First-principles data

formula	space group	theory	atomic volume [Å³/atom]	expt.
Ti<sub>2</sub>Nb<sub>2</sub>In	R-3m, rhombohedral	r2SCAN	18	-
LaYSbTe	R3m, rhombohedral	r2SCAN+rVV10	32	-
Tl4In8Sn3Te19	C2	r2SCAN+rVV10	36	-
Ag3Mg2O3	R-3m	r2SCAN	12	-
CTe2	Cmce	HSE06+D3	30	-
monoclinic InPSe2S2	C2	r2SCAN+rVV10	26	-
CaNb2O6	P-3	r2SCAN	13	CaNb2O6 (Pbcn): volume 12.41 Å³/atom (diffraction)
rock-salt radium sulfide	-	r2SCAN	36	-
NaCd<sub>14</sub>In	Amm2, orthorhombic	r2SCAN	22	-
NaMg6InS8	Fm-3m	r2SCAN	18	-
ScNb9	P4/m	r2SCAN	19	-
Ag<sub>2</sub>AuTaTe<sub>4</sub>	P-42m, tetragonal	r2SCAN+rVV10	31	-
HgZnSb2	P21/c	r2SCAN	27	-
LiFe<sub>2</sub>GaRh<sub>2</sub>O<sub>8</sub>	P4<sub>3</sub>2<sub>1</sub>2, tetragonal	r2SCAN+U	10	-
Ag<sub>6</sub>GeO<sub>4</sub>(SO<sub>4</sub>)	I4<sub>1</sub>/amd, tetragonal	r2SCAN	14	volume 14.42 Å³/atom (diffraction)
rubidium peroxide	Immm, orthorhombic	r2SCAN	22	-